Computed values

Compound	Symmetry	Theory	Volume [Å³/atom]	experiment
CaMg<sub>3</sub>Ti<sub>4</sub>O<sub>12</sub> (calcium magnesium titanium oxide)	Im-3	r2SCAN+U	10.3	-
KAg<sub>2</sub>NbSe<sub>4</sub> (potassium silver niobium selenide)	Ama2	r2SCAN+rVV10	29.0	-
Hf<sub>2</sub>O(AsO<sub>4</sub>)<sub>2</sub>	C2/m	r2SCAN	14.0	-
AgZn<sub>2</sub>AlSe<sub>4</sub> (silver zinc aluminum selenide)	I-42m	r2SCAN	23.7	-
Cu3PSe3S	Cm	r2SCAN	19.6	-
Fe<sub>2</sub>TiO<sub>5</sub> (iron titanium oxide)	Cmcm	r2SCAN	11.3	volume = 11.32 Å³/atom (diffraction)
Ba<sub>3</sub>CdTa<sub>2</sub>O<sub>9</sub> (barium cadmium tantalum oxide)	P-3m1	r2SCAN	14.6	-
Nd<sub>2</sub>MgSb<sub>4</sub> (neodymium magnesium antimonide)	P-4m2	r2SCAN+rVV10	29.4	-
frankdicksonite (BaF<sub>2</sub>)	-	r2SCAN	19.8	volume = 19.86 Å³/atom (diffraction)
Ta2Al4C5	R-3m	r2SCAN	11.2	-
Ba<sub>5</sub>V<sub>5</sub>O<sub>14</sub> (barium vanadium oxide)	P-3m1	r2SCAN	14.5	-
La-Cu-In compound LaCu<sub>2</sub>In<sub>2</sub>	C2/m	r2SCAN+rVV10	21.3	-
SmInS<sub>3</sub> (samarium indium sulfide)	Pnma	r2SCAN	21.1	-
Nd<sub>2</sub>Zn<sub>15</sub>Ge<sub>2</sub> (neodymium zinc germanide)	R-3m	r2SCAN	16.3	volume = 16.53 Å³/atom (diffraction)
Li<sub>3</sub>Ti<sub>4</sub>O<sub>8</sub> (lithium titanium oxide)	R-3m	r2SCAN	9.7	-
cubic double perovskite Ba<sub>2</sub>YbTaO<sub>6</sub>	-	r2SCAN	14.8	volume = 14.77 Å³/atom (diffraction)
Bi2In3S7	Cmc21	r2SCAN+rVV10	24.5	-
SrIrAs<sub>2</sub> (strontium iridium arsenide)	Cmcm	r2SCAN	21.4	-
LiRhS<sub>2</sub> (lithium rhodium sulfide)	P-3m1	r2SCANh	15.7	-
RbNaO (rubidium sodium oxide)	P4/nmm	r2SCAN	18.0	-
Ca<sub>3</sub>PbS<sub>4</sub> (calcium lead sulfide)	Pmmm	r2SCAN+rVV10	23.8	-
CaLa<sub>2</sub>Sb<sub>2</sub> (calcium lanthanum antimonide)	I4/mmm	r2SCAN+rVV10	38.8	-
HgAs<sub>2</sub> (mercury arsenide)	P-3m1	r2SCAN+D4	27.4	-
SrTcN<sub>3</sub> (strontium technetium nitride)	C2/c	r2SCAN	16.6	-
Cd<sub>3</sub>BeS<sub>4</sub> (cadmium beryllium sulfide)	Pmn2<sub>1</sub>	r2SCAN	22.1	-
Li2PdAl	F-43m	r2SCAN	13.9	volume = 13.72 Å³/atom (diffraction)
Sr<sub>3</sub>GeO<sub>5</sub>	I4cm	r2SCAN+rVV10	14.6	-
Sr3Ga4O9	P-1	r2SCAN+rVV10	14.9	-
Li-Sr-Bi compound Li<sub>2</sub>SrBi<sub>2</sub>	P4/nmm	r2SCAN	27.1	-
ordered BeTe<sub>0.6</sub>Se<sub>0.4</sub>	C2	r2SCAN+rVV10	20.2	-
Bi<sub>2</sub>Sn<sub>2</sub>Te<sub>5</sub> (bismuth tin telluride)	P-3m1	r2SCAN	34.7	-
TiNbAl<sub>2</sub>Ge<sub>2</sub> (titanium niobium aluminum germanide)	Amm2	r2SCAN	16.1	-